DFT results

| Compound | Symmetry | Method | Volume [Å³ per atom] | experiment |
|---|---|---|---|---|
| NaLa2CuTe6 | P4/nmm | r2SCAN | 29.7 | - |
| shandite-type Sn2Rh3S2 | - | r2SCAN | 17.8 | - |
| orthorhombic RaKCl3 | Cmcm | r2SCAN+rVV10 | 32.8 | - |
| orthorhombic AmFeO3 | Pnma | r2SCAN+U | 11.8 | - |
| cubic OsCrTa2 | Fm-3m | r2SCAN | 15.3 | - |
| tetragonal ZrIn2Br6 | I4/m | r2SCAN+rVV10 | 31.4 | - |
| trigonal CdMg4BaP4 | P-3m1 | r2SCAN | 22.6 | - |
| rhombohedral Na2GeTeO6 | R3 | PBE | 12.6 | Na2GeTeO6 (P-31c): volume = 11.96 Å³/atom (diffraction) |
| orthorhombic TcZn2O4 | Imma | r2SCANh | 11.1 | - |
| NbCoAl | Cmcm | r2SCAN | 14.2 | - |
| rhombohedral RuRbO3 | R-3 | r2SCAN | 15.7 | - |
| monoclinic BeLiSbF6 | P21 | r2SCAN | 13.0 | - |
| monoclinic KCu3CdC6N6 | C2 | r2SCAN | 19.3 | - |
| HgCdF4 | Pmc21 | optB86b-vdW | 12.7 | - |
| cubic MgYCsF6 | F-43m | HSE06 | 17.0 | - |
| orthorhombic IrThLu | Pnma | r2SCAN | 24.6 | - |